We ran the study of a defect in HSE06 (with r2SCAN's lattice and size correction) on a W substitutional on Ge in monoclinic Zn2GeSiN4 (P21) and found that its donor ionisation energy E_C − E_D calculated with HSE06 is 0.85 eV and its HSE06 depth of the defect's deepest level from the nearer band edge is 1.91 eV.
We ran r2SCAN+rVV10 on hexagonal Sc4AlN3 (P63/mmc) and found that its enthalpy of formation is -1.79 eV/atom.
We ran r²SCAN on CrGe (P213) and found that its magnetic moment per atom is 0.00 μ_B/atom.
We ran r²SCAN on tetragonal SrCu2Si2 (I4/mmm) and found that its enthalpy of formation is -0.38 eV/atom.
We ran r²SCAN on a (121)-oriented tetragonal RbNbSBr4 surface (P4/n) and found that its surface energy γ is 0.07 J/m2.
When a (010)-oriented orthorhombic Sc5In surface (Cmmm) is calculated with r²SCAN (remark: on the Sc side of (010), next to Sc), the r2SCAN E_act for NH3_ads dissociation is 0.76 eV, the r2SCAN dissociative adsorption energy of NH3 (adjacent fragments) is -2.70 eV and the DFT-r2SCAN transition-state energy for bond cleavage in NH3 is -0.268 eV.
When delafossite AgAlO2 (R-3m) is calculated with HSE, the enthalpy of formation is -2.03 eV/atom.
When NiPdAs (P-62m) is calculated with r²SCAN, the bulk modulus B is 166 GPa.
When rhombohedral copper(I) selenocyanate (R3m) is calculated with r²SCAN, the enthalpy of formation is 0.26 eV/atom.
We ran r²SCAN on orthorhombic LaMnN2 (Pmmn) and found that its enthalpy of formation is -1.15 eV/atom.
When the (0001) surface of epsilon-NiIn (P6/mmm) (no spin) is calculated with r²SCAN, the surface energy γ is 1.24 J/m2.
We ran r2SCANh on trirutile iron tellurate and found that its calculated E_g^dir is 2.95 eV, its calculated band gap in the presence of spin-orbit coupling is 2.83 eV, its ρ is 5.80 g/cm^3 and its energy relative to competing phases is -90 meV per atom.
As measured, LaCrAsO (P4/nmm) has an ordered moment of 1.57 μB (ZrCuSiAs-type tetragonal, for Cr, 300 K, powder neutron diffraction). When tetragonal LaCrAsO (P4/nmm) is calculated with r²SCAN, the maximum local magnetic moment is 3.09 μB, the volume magnetization μ_0M is 0.00 T, the abs((N_↑ − N_↓)/(N_↑ + N_↓)) at E_F is 0.00 % and the E(lowest non-FM order) − E(FM) is -171 meV per magnetic atom.
When tetragonal AgIn3Sb2Te2 (P-4m2) is calculated with HSE, the calculated E_g^dir is 0.45 eV and the calculated band gap in the presence of spin-orbit coupling is 0.22 eV.
We ran r²SCAN on a (110)-oriented B2 YCd surface (Pm-3m) and found that its electron work function is 3.68 eV.
When orthorhombic Ca2Ga3 (Fdd2) is calculated with r²SCAN, the magnetic moment per atom is 0.00 μ_B/atom.
We ran r²SCAN on orthorhombic LaIn5 (Immm) and found that its shear modulus of elasticity is 23 GPa and its Young's modulus is 59 GPa.
When InSiSe3 (P-31m) is calculated with the RPA on parting layers (on PBEsol's orbitals, with optB86b-vdW's spacing and relaxation), the exfoliation energy in the random phase approximation is 15.5 meV Å⁻².
When a (010)-oriented orthorhombic HfMoTc surface (Imma) is calculated with r²SCAN, the surface energy γ is 2.81 J/m2.
We ran HSE06 with spin-orbit coupling on orthorhombic Bi2ZnO5 (Pbca) and found that its E_g,dir − E_g (HSE06+SOC) is 0.00 eV and its E_g(HSE06) − E_g(HSE06+SOC) is -0.01 eV.
We ran r²SCAN on rhombohedral TaVC2 (R-3m) and found that its maximum local magnetic moment is 0.57 μB, its volume magnetization μ_0M is 0.00 T, its abs((N_↑ − N_↓)/(N_↑ + N_↓)) at E_F is 0.00 % and its E(lowest non-FM order) − E(FM) is -10.5 meV per magnetic atom.
When a (10-10)-oriented trigonal FeCo2 surface (P-3m1) is calculated with r²SCAN, the surface energy γ is 2.75 J/m2.
When monazite-type lanthanum arsenate is calculated with HSE, the magnetic moment per atom is 0.00 μ_B/atom.
Experimentally, BaFeO3 (cubic perovskite, Pm-3m) has a saturation moment per atom of 0.7 μB (powder, in a saturating field, magnetisation). We ran r2SCAN+rVV10 on 6H-BaFeO3 (P63/mmc) (remark: the magnetic order is undecided) and found that its magnetic moment per atom is 0.67 μ_B/atom.